Simulation summary

Q: What does GGA-PBEsol give for bismuth tellurium chloride (BiTeCl) [P6₃mc]?
A: The hole mass (harmonic mean over directions) is 0.728 m_e.

Task: estimate the optB88-vdW result for In₃GaSe₄ [Pm3̄m] (remark: doubtful).
Answer: shear modulus (Hill average) 21.47 GPa, Young's modulus (Hill average) 56.59 GPa, energy of mixing from InSe and GaSe in the Fm-3m structure 6.373 meV/atom, Poisson's ratio (Hill average) 0.318, longitudinal speed of sound in a polycrystal 3.663 km/s and transverse speed of sound in a polycrystal 1.892 km/s

Task: estimate the TM result for a thin film exposing the (111) face of Ir₃Rh (ca. 9 Å thick).
Answer: work function 5.43 eV

Task: estimate the HSEsol result for the (010) surface of Sr4Ca3Zn2 [C2/m] (6.3 Å film).
Answer: work function 2.79 eV

Task: estimate the r2SCAN+SOC result for a neutral Mg vacancy (next to 1 Bi, 10 Mg and 1 Nb) in Mg14NbBi [P-6m2] (48-atom cell).
Answer: density of states within about 0.4 eV of the Fermi level 0.458 states/eV per atom

Q: What does HSE give for ZrInTe(100) surface [I4/mmm] (4.0 Å slab) (remark: doubtful: it includes the strain energy of another functional's geometry)?
A: The surface energy is 0.86 J/m2.

Task: estimate the HSE result for Pt₅Ni(101̄0) surface [P6̄2m] (16.3 Å slab).
Answer: calculated band gap 0.00 eV

Q: What does HSE give for V substituting for Zn in CdZnTe2 [P3m1] (1 in 9)?
A: The calculated gap between filled and empty levels is 1.118 eV, the net spin moment of the cell is 3 μB and the largest spin moment on one atom is 2.638 μB.

Q: What does PET-OMAD-S (machine-learned potential) give for Pt₂CuIn₄ [R3̄m]?
A: The lowest optical phonon at the zone centre (negative if imaginary) is 55.28 cm⁻¹.

Q: What does LDA give for IrCu₂Al₄ [Cmmm] (remark: doubtful: it includes the strain energy of another functional's geometry)?
A: The formation energy is -0.50 eV/atom.

Task: estimate the SevenNet-l3i5 (machine-learned potential) result for Sr₂Ni₃ [Cmce].
Answer: bulk modulus 47 GPa

Task: estimate the OFR2 result for the (100) surface of BaMgO2 [P4/nmm] (11.8 Å film).
Answer: ionization energy 3.97 eV

Task: estimate the PET-OMAD-S (machine-learned potential) result for a neutral H interstitial in GeSi13 [R3] (28-atom cell, Si-rich).
Answer: formation energy 1.24 eV

Task: estimate the HSE result for BaZrPd₂Sb₂ [P3̄m1] (remark: doubtful: it includes the strain energy of another functional's geometry).
Answer: formation energy -1.08 eV/atom

Q: What does r2SCAN-L give for Sn₄SbAs₂(101) surface [I4̄2m] (15.7 Å slab)?
A: The work function is 4.27 eV.

Task: estimate the MACE-MPA-0 (machine-learned potential) result for Ba₇PbSi₄O₁₆ [Pm].
Answer: formation energy -2.97 eV/atom

In experiments on undoped SrAg2GeS4 (tetragonal Ag2BaGeS4 type, I-42m), the band gap is 1.73 eV (powder, diffuse reflectance).
Task: estimate the SG4 result for Cu substituting for Ag in SrAg2GeS4 [I222] (1 in 8).
Answer: calculated widest gap near the Fermi level 0.423 eV and calculated gap between filled and empty levels 0.423 eV

Task: estimate the GGA-PBEsol result for the Ag_{Cu} defect (4-fold site) in Ca₂MgCu₃As₄ [C222] (substitution level 1/9).
Answer: density of states within about 0.4 eV of the Fermi level 0.133 states/eV per atom

Q: What does GGA-PBEsol give for the Cr_{Fe} defect in MnFe [P6̄m2] (substitution level 1/18)?
A: The density of states within about 0.4 eV of the Fermi level is 1.180 states/eV per atom.

Q: What does GGA-PBEsol give for the P_{S} defect in FrAg₃S₂ [P3̄m1] (substitution level 1/12) (remark: doubtful: the moment doesn't fit the electron count, so bands are partly filled on this k-mesh)?
A: The net spin moment of the cell is 0.556 μB and the largest spin moment on one atom is 0.128 μB.

Task: estimate the MS1 result for the Ir_{Pt} defect in L12 Pt₃In [Pm3̄m] (substitution level 1/24).
Answer: density of states within about 0.4 eV of the Fermi level 0.669 states/eV per atom

Q: What does LDA give for the Sb_{Se} defect (site 1 of 3) in a sheet of Hf₂SSe₃ (substitution level 1/18) (remark: doubtful: it includes the strain energy of another functional's geometry)?
A: The substitution energy is 2.59 eV.

Q: What does HISS give for CdHgZn₃Te₅ [R3m]?
A: The calculated smallest direct gap is 1.481 eV and the hole mass (harmonic mean over directions) is 0.249 m_e.

Q: What does SevenNet-0 (machine-learned potential) give for the S_{B} defect in hafnium diboride (HfB₂) [P3̄m1] (substitution level 1/36)?
A: The substitution energy is 1.95 eV.

Task: estimate the MS-B86bl result for the Cl_{Se} defect in Sc₂SeS [P6₃/mmc] (substitution level 1/8).
Answer: density of states within about 0.4 eV of the Fermi level 0.413 states/eV per atom

Q: What does r²SCAN give for the Hg_{In} defect (site 2 of 2) in In₄GaB₂As₇ [Imm2] (substitution level 1/8)?
A: The lattice constant a is 3.899 Å, the lattice constant b is 28.50 Å, the lattice constant c is 5.702 Å, the mean distance from the doped site to its 4 nearest neighbours is 2.618 Å and the change in volume per atom is -0.834 %.

Task: estimate the WC result for As substituting for Sn in IrSn2 [Fm-3m] (1 in 16).
Answer: density of states within about 0.4 eV of the Fermi level 0.429 states/eV per atom

Q: What does GGA-PBEsol give for the V_{O}× defect (site 5 of 5) in Sr₄Ti₄O₁₁ [Pmm2] (38-atom supercell)?
A: The mean outward shift of the defect site's first shell of neighbours is 0.069 Å and the largest shift of a host atom is 0.276 Å.

Task: estimate the r²SCAN result for the I_{Te} defect (site 1 of 3) in Y₃GeTe₂ [C2/m] (substitution level 1/12).
Answer: substitution energy 1.26 eV

Q: What does rVV10 give for Ta₂WMoSe₈ [P6̄m2]?
A: The density of states within about 0.4 eV of the Fermi level is 0.397 states/eV per atom.

Q: What does GGA-PBEsol give for SrLa₂ [I4/mmm]?
A: The lowest optical phonon at the zone centre (negative if imaginary) is 63.25 cm⁻¹.

Q: What does optB88-vdW give for the (110) surface of Heusler HfPd2Sn [Fm-3m] (9.2 Å film)?
A: The work function is 4.43 eV.